Computed values

AlB2-type ZrB2 | DFT (PBEsol) | a-axis lattice constant 3.154 angstrom | unit-cell edge length c 3.508 angstrom; vs observed: a = 3.159 Å (polycrystal, 87.2% dense, X-ray diffraction)
Li2ReO3 (lithium rhenium oxide) (R-3c, #167) | r2SCAN meta-GGA | a-axis lattice constant 4.986 angstrom | unit-cell edge length c 14.83 angstrom; vs observed: a = 4.971, c = 14.788 Å (neutron powder diffraction)
CrAu6In intermetallic (P4/mmm, #123) | r2SCAN meta-GGA (remark: not the ground state) | a-axis lattice constant 4.170 angstrom | unit-cell edge length c 8.170 angstrom
Ga6PAs5 (C2, #5) | HSE06 hybrid DFT | a-axis lattice constant 12.62 angstrom | b lattice parameter 5.641 angstrom | unit-cell edge length c 7.990 angstrom | D_calc 5.070 g/cc | mean nearest-neighbour distance 2.423 angstrom | β angle of the conventional unit cell 108.4 degrees
LaCr2Si2C (P4/mmm, #123) | r2SCAN meta-GGA | a-axis lattice constant 4.001 angstrom | unit-cell edge length c 5.433 angstrom; vs observed: a = 4.063, c = 5.43 Å (polycrystal, powder XRD)
PdN2O6 (P21/c) | r2SCAN+rVV10 (remark: doubtful) | a-axis lattice constant 4.612 angstrom
Hf5NbRu4 (P4/mmm) | r2SCAN meta-GGA | a-axis lattice constant 3.234 angstrom | unit-cell edge length c 16.69 angstrom | D_calc 13.22 g/cc | mean nearest-neighbour distance 2.813 angstrom | shortest interatomic distance 2.789 angstrom
ZnAs2 (P21/c), Ga substituting for Zn (site 1 of 2), 1 in 16 | r2SCAN meta-GGA | a-axis lattice constant 9.243 angstrom | b lattice parameter 7.683 angstrom | unit-cell edge length c 8.083 angstrom | average distance from the dopant site to its 4 nearest neighbors 2.468 angstrom | volume change per atom 0.379 %
Pt2AgZn2 intermetallic (P4/mbm, #127) | r2SCAN meta-GGA | a-axis lattice constant 7.394 angstrom | unit-cell edge length c 2.836 angstrom | D_calc 13.47 g/cc | mean nearest-neighbour distance 2.603 angstrom | shortest interatomic distance 2.545 angstrom
Sr3Ag8In3 intermetallic (C2/m, #12) | r2SCAN meta-GGA | a-axis lattice constant 10.93 angstrom | b lattice parameter 14.23 angstrom | unit-cell edge length c 4.791 angstrom
Sb2S2Se (R-3m), P substituting for Se, 1 in 7 | r2SCAN+D3(BJ) | a-axis lattice constant 3.917 angstrom | unit-cell edge length c 28.06 angstrom | average distance from the dopant site to its 6 nearest neighbors 2.817 angstrom | volume change per atom -1.186 %
CrMnRh6 intermetallic (P4/mmm, #123), vanadium-on-chromium substitution, sublattice concentration 1/4 | DFT (PBEsol) | a-axis lattice constant 5.295 angstrom | unit-cell edge length c 3.742 angstrom | average distance from the dopant site to its 12 nearest neighbors 2.644 angstrom | volume change per atom 0.244 %
FeVO4 (iron vanadium oxide) (Pnc2, #30), Ti_Fe, sublattice concentration 1/4 | r2SCAN meta-GGA (remark: not the ground state) | a-axis lattice constant 4.816 angstrom | b lattice parameter 4.472 angstrom | unit-cell edge length c 5.573 angstrom | average distance from the dopant site to its 6 nearest neighbors 1.965 angstrom | volume change per atom -0.053 %
MgAg2Ga5 (Pbam), Si substituting for Ga (site 2 of 3), 1 in 20 | DFT (PBEsol) | a-axis lattice constant 5.500 angstrom | b lattice parameter 12.89 angstrom | unit-cell edge length c 3.920 angstrom | average distance from the dopant site to its 12 nearest neighbors 2.888 angstrom | volume change per atom -0.426 %
LiV3O8 (lithium vanadium oxide) (P2_1/m, #11) | r2SCAN meta-GGA | a-axis lattice constant 6.687 angstrom | b lattice parameter 3.547 angstrom | unit-cell edge length c 11.74 angstrom
Mo4Co3 intermetallic (Cmmm, #65) | r2SCAN meta-GGA | a-axis lattice constant 4.728 angstrom | b lattice parameter 8.190 angstrom | unit-cell edge length c 4.739 angstrom
HfInSe2 (hafnium indium selenide) (R3m, #160) | DFT (PBEsol) | a-axis lattice constant 3.619 angstrom | unit-cell edge length c 25.36 angstrom | D_calc 7.814 g/cc | mean nearest-neighbour distance 2.808 angstrom | shortest interatomic distance 2.656 angstrom
AlBiSe, Te substituting for Bi in a sheet, 1 in 12 | r2SCAN meta-GGA | a-axis lattice constant 3.946 angstrom | b lattice parameter 7.606 angstrom | thickness t measured between outermost atomic centres 3.178 angstrom | average distance from the dopant site to its 3 nearest neighbors 2.912 angstrom | per-atom area change ΔA/A0 -0.942 %
BaBi2 intermetallic (I4_1/amd, #141) | DFT (PBEsol) | a-axis lattice constant 6.665 angstrom | unit-cell edge length c 9.482 angstrom | D_calc 8.756 g/cc | mean nearest-neighbour distance 3.525 angstrom | mean Bi–neighbor distance (6 nearest neighbors) 3.339 angstrom
orthorhombic BaSi2 (Pnma, #62), Au_Si (site 1 of 3), sublattice concentration 1/32 | HSE06 hybrid DFT | a-axis lattice constant 8.946 angstrom | b lattice parameter 6.757 angstrom | unit-cell edge length c 11.59 angstrom | volume change per atom 0.194 %
ZrSnO4 (zirconium tin oxide) (I-4m2, #119) | HSE06 hybrid DFT | a-axis lattice constant 3.961 angstrom | unit-cell edge length c 10.71 angstrom | D_calc 5.415 g/cc | mean nearest-neighbour distance 2.055 angstrom | mean Sn–neighbor distance (6 nearest neighbors) 2.063 angstrom
Ta3Nb2TiC6 (tantalum niobium titanium carbide) (P-1, #2), Si_C (next to 2 Nb, 3 Ta and 1 Ti), sublattice concentration 1/12 | r2SCAN meta-GGA | a-axis lattice constant 3.196 angstrom | b lattice parameter 5.521 angstrom | unit-cell edge length c 8.442 angstrom | average distance from the dopant site to its 6 nearest neighbors 2.409 angstrom | volume change per atom 4.232 %
Ba2ZnSn intermetallic (Fm-3m, #225), Ca_Ba, sublattice concentration 1/16 | r2SCAN meta-GGA | a-axis lattice constant 8.334 angstrom | average distance from the dopant site to its 8 nearest neighbors 3.395 angstrom | volume change per atom -1.816 %
1T-TiS2, Br_S, with 25% bromine | r2SCAN+D3(BJ) | a-axis lattice constant 3.431 angstrom | unit-cell edge length c 5.892 angstrom | average distance from the dopant site to its 3 nearest neighbors 2.630 angstrom | volume change per atom 5.085 %